Simulation summary

At the r2SCAN+U level, CsCoO₂ [I4̄2d] shows a volume per atom of 18 A^3/atom. At the r2SCAN level, ZrTiS₂ [P6̄m2] shows a total magnetic moment per atom of 0.0 μB per atom. According to PBE, NaGd₂CF₃ [R3m] has a volume per atom of 16 A^3/atom. According to r2SCAN+rVV10, KTiNbO₅ [Pnma] has a bulk modulus B0 of 81 GPa. According to r2SCAN, Y₅CAs₃ [P6₃/mcm] has a calculated density of 5.77 g/cm³, a decomposition energy (negative if stable) of 110 meV/atom, a cohesion energy of 5.33 eV/atom and a density of states at the Fermi level of 0.50 per eV per atom. According to r2SCAN, tetragonal FeV₂O₄ has a formation energy from the elements of -2.2 eV/atom. According to r2SCAN, CdCrO₃(SO₄) [P2₁] has a volume per atom of 16 A^3/atom. According to HSE06, Cs₂KSmCl₆ [Fm3̄m] (remark: 4f levels left out) has a calculated E_gap of 6.5 eV. According to r2SCAN+rVV10, NaLiBe2N2 [P2/c] has a total magnetic moment per atom of 0.0 μB per atom. According to an optimally tuned hybrid (PBE-based, with a spin-orbit correction), hafnium(IV) oxide (HfO₂) [Pca2₁] has a min. direct gap minus Eg (optimally tuned hybrid DFT) of 0.30 eV. According to r2SCAN+U fit to orders, mean field, RbCrF₃ [C2/c] (transition: Curie) has a MFA Curie temperature from a fit to different magnetic orderings of 129 K. According to HSE06, α-quartz beryllium difluoride has a calculated E_gap of 10.9 eV. At the HSE06 level, Cs₂Sn₂IBr₅ [Pmc2₁] shows a calculated E_gap of 1.1 eV. In experiments on Cs2Sn2IBr5 (alloy, Pm-3m), the band gap is 1.71 eV (diffuse reflectance). At the r2SCAN level, Sc3GaGe [Cmmm] shows a formation energy from the elements of -0.7 eV/atom. At the r2SCAN level, W2NiB3 [Cmcm] shows a calculated density of 13.17 g/cm³, a decomposition energy (negative if stable) of 121 meV/atom, a cohesion energy of 6.81 eV/atom and a density of states at the Fermi level of 0.33 per eV per atom. At the HSE06 level, RbYW₂O₈ [P4/nnc] shows a formation energy from the elements of -2.6 eV/atom.